Q: What does MACE-MPA-0 (machine-learned potential) give for alpha-alane (ε_biax = -0.8% in the (0001) plane) (remark: without LO-TO splitting)?
A: The highest-frequency Γ mode without LO–TO splitting is 1945 cm^-1.

Q: What does DFT-LDA give for GaAlP2 (space group P3m1) (remark: without LO-TO splitting)?
A: The highest-frequency Γ mode without LO–TO splitting is 443 cm^-1.

Q: What does rev-vdW-DF2 give for clausthalite (lead selenide) (remark: without LO-TO splitting)?
A: The highest-frequency Γ mode without LO–TO splitting is 41 cm^-1.
In experiments on it, the zone-centre TO phonon is 5.4 meV (far-infrared reflection).

Q: What does GFN1-xTB (tight binding) give for tetragonal silver iodide (space group P4/nmm) (ε_biax = -1.5% in the (001) plane) (remark: doubtful: it relaxed to a cell whose proportions differ from the given one's by over 8%; without LO-TO splitting)?
A: The highest-frequency Γ mode without LO–TO splitting is 138 cm^-1.
Measurements on AgI (P63mc) find a highest zone-centre phonon of 112 cm⁻¹ (nanostructure, Raman scattering).

Task: estimate the BLYP result for CrMoN2 (space group P-3m1) (remark: without LO-TO splitting).
Answer: highest-frequency Γ mode without LO–TO splitting 577 cm^-1

Q: What does r2SCAN meta-GGA give for Ti3Al (space group P63/mmc) (-2.25% biaxial strain in the (0001) plane) (remark: without LO-TO splitting)?
A: The highest-frequency Γ mode without LO–TO splitting is 347 cm^-1.

Q: What does optB88-vdW give for CuCd (space group Pm-3m) (ε_biax = +0.5% in the (001) plane) (remark: without LO-TO splitting)?
A: The highest-frequency Γ mode without LO–TO splitting is 148 cm^-1.

Task: estimate the r2SCAN meta-GGA result for ScIn2GaO6 (space group R3) (remark: without LO-TO splitting).
Answer: highest-frequency Γ mode without LO–TO splitting 651 cm^-1

Task: estimate the DFT (PBEsol) result for Sc4GaN5 (space group R-3m) (remark: without LO-TO splitting).
Answer: highest-frequency Γ mode without LO–TO splitting 661 cm^-1

Task: estimate the PBE+D3(BJ) result for zirconium tetrachloride (space group P2/c) ([100] axis strained uniaxially by -2.4%) (remark: without LO-TO splitting).
Answer: highest-frequency Γ mode without LO–TO splitting 397 cm^-1

Q: What does DFT (PBE) give for a 2D slab of Cd2AsBr (remark: doubtful: the k-mesh, or the interpolation on it, may be too coarse; without LO-TO splitting)?
A: The highest-frequency Γ mode without LO–TO splitting is 196 cm^-1.

Task: estimate the DFT (PBE) result for BeZnO2 (space group P3m1) (remark: without LO-TO splitting).
Answer: highest-frequency Γ mode without LO–TO splitting 821 cm^-1

Task: estimate the DFT (PBE) result for barium ditelluride (space group I4/mcm) (ε_biax = -1% in the (001) plane) (remark: without LO-TO splitting).
Answer: highest-frequency Γ mode without LO–TO splitting 168 cm^-1

Q: What does PET-OMat-S (machine-learned potential) give for Li4NiPdAs4 (space group C2/m) (remark: without LO-TO splitting)?
A: The highest-frequency Γ mode without LO–TO splitting is 337 cm^-1.

Q: What does PET-MAD-S 1.6 (machine-learned potential) give for ZrGe3Si2N8 (space group Pm) (remark: without LO-TO splitting)?
A: The highest-frequency Γ mode without LO–TO splitting is 1011 cm^-1.

Task: estimate the DFT (PBE) result for InGa3Al2N6 (space group P-4m2) (ε_biax = -1.5% in the (110) plane) (remark: without LO-TO splitting).
Answer: highest-frequency Γ mode without LO–TO splitting 756 cm^-1

Q: What does SevenNet-l3i5 (machine-learned potential) give for TaNbNi6 (space group Pmm2) (remark: without LO-TO splitting)?
A: The highest-frequency Γ mode without LO–TO splitting is 249 cm^-1.

Task: estimate the PET-OMAD-S (machine-learned potential) result for ZrTi3Si4 (space group Pm) (remark: without LO-TO splitting).
Answer: highest-frequency Γ mode without LO–TO splitting 443 cm^-1

Task: estimate the DFT (PBEsol) result for Pb3ZrTi2O9 (space group Pmm2) (remark: without LO-TO splitting).
Answer: highest-frequency Γ mode without LO–TO splitting 716 cm^-1

Q: What does r²SCAN+rVV10 give for rock-salt lead telluride (space group Fm-3m) (remark: without LO-TO splitting)?
A: The highest-frequency Γ mode without LO–TO splitting is 41 cm^-1.
As measured, PbTe (Fm-3m) has a highest zone-centre phonon of 31.46 cm⁻¹ (rocksalt, 296 K, inelastic neutron scattering).

Task: estimate the r2SCAN meta-GGA result for Sc3Al2N5 (space group I4/mmm) (remark: without LO-TO splitting).
Answer: highest-frequency Γ mode without LO–TO splitting 818 cm^-1

Q: What does PET-OMAD-S (machine-learned potential) give for In3GaN2As2 (space group P-4m2) (remark: without LO-TO splitting)?
A: The highest-frequency Γ mode without LO–TO splitting is 455 cm^-1.

Task: estimate the DFT (PBE) result for Ti2PbSnO6 (space group R-3) (remark: without LO-TO splitting).
Answer: highest-frequency Γ mode without LO–TO splitting 631 cm^-1

Task: estimate the SevenNet-l3i5 (machine-learned potential) result for chalcopyrite copper gallium diselenide (6 GPa) (remark: without LO-TO splitting).
Answer: highest-frequency Γ mode without LO–TO splitting 264 cm^-1
Experiment gives CuGaSe2 (chalcopyrite, I-42d) at ambient pressure a highest zone-centre phonon of 273 cm⁻¹ (single crystal, E mode, Raman).